DFT results

r2SCAN and HSE06 predicts that CuZnPtO4 (Imma) has a static permittivity of 8.9.
r2SCAN and HSE06 predicts that Co3VSe2S2 (Cmm2) has a static permittivity of 13.8.
r2SCAN and r2SCAN+rVV10 predicts that GaS (gallium(II) sulfide) (R-3m) has a static permittivity of 8.1. As measured, GaS (P63/mmc) has a static permittivity of 8.63 (average over crystal directions).
r2SCAN+rVV10 and HSE06 gives Cu4Ge3SiO12 (Pmm2) a static permittivity of 6.5.
r2SCAN predicts that CaZn2F6 (C2/m) has a static permittivity of 9.0.
r2SCAN+U and HSE06 gives MnFeV4O12 (C2) a static permittivity of 8.8.
r2SCAN gives Y2CuAuO4 (P-6m2) a static permittivity of 10.7.
r2SCAN and r2SCAN+rVV10 predicts that Hg(IO3)2 (mercuric iodate) (P21) has a static permittivity of 13.9.
r2SCAN predicts that Ba2(O2)F2 (C2/m) has a static permittivity of 8.6.
r2SCAN predicts that LaHfTaO6 (P-31c) has a static permittivity of 24.6.
r2SCAN+U+rVV10 and HSE06 gives Cs3Mo2Br9 (P63/mmc) a static permittivity of 5.7.
r2SCAN gives AlV3O9 (C2/c) a static permittivity of 8.7.
r2SCAN+U+rVV10 and HSE06 gives TlMnCl3 (Pnma) a static permittivity of 12.1.
PBEsol+U gives Cr2O3 (R-3c) a static permittivity of 11.2. When it is measured, the static permittivity is 12 (at 1.75-2 MHz).
r2SCAN predicts that RbLiMoO4 (rubidium lithium molybdate) (Cc) has a static permittivity of 5.3.
r2SCAN gives SnGe4O9 (C2) a static permittivity of 19.6.
r2SCAN and r2SCAN+rVV10 predicts that monoclinic InSe (C2/m) has a static permittivity of 16.0. In experiments on InSe (phase not stated), the static permittivity is 10.6.
r2SCAN and r2SCAN+rVV10 predicts that BiScSe3 (P21/m) has a static permittivity of 30.9.
r2SCAN and r2SCAN+rVV10 gives BaAl4Se7 (Pc) a static permittivity of 12.3.
r2SCAN predicts that Ga5P3Se3 (Pmm2) has a static permittivity of 11.0.
r2SCAN+U and HSE06 predicts that Ca2NiF6 (P42/mnm) has a static permittivity of 5.9.
r2SCAN gives Ba6Sc2W3O18 (R-3m) a static permittivity of 32.6.
r2SCAN predicts that Na6ZnS4 (P63mc) has a static permittivity of 8.0.
r2SCAN and HSE06 gives AgSeO4 (C2/c) a static permittivity of 6.4.
r2SCAN and HSE06 predicts that PdZrF6 (R-3) has a static permittivity of 6.2.
r2SCAN and HSE06 predicts that InRuO4 (P21/c) has a static permittivity of 27.8.
r2SCAN predicts that UN2 (uranium dinitride) (Fm-3m) has a static permittivity of 65.5.
r2SCAN and HSE06 gives CaNbSi2O7 (C2) a static permittivity of 10.7.
r2SCAN+U and PBEsol+U gives quadruple perovskite TbCu3Fe4O12 a static permittivity of 34.7.
r2SCAN+U and HSE06 predicts that Cu2MnO5 (P-1) has a static permittivity of 12.8.
r2SCAN and r2SCAN+rVV10 predicts that Ga5As3Se3 (Pmm2) has a static permittivity of 11.8.
r2SCAN predicts that Ga2Ti2O7 (P21/c) has a static permittivity of 10.6.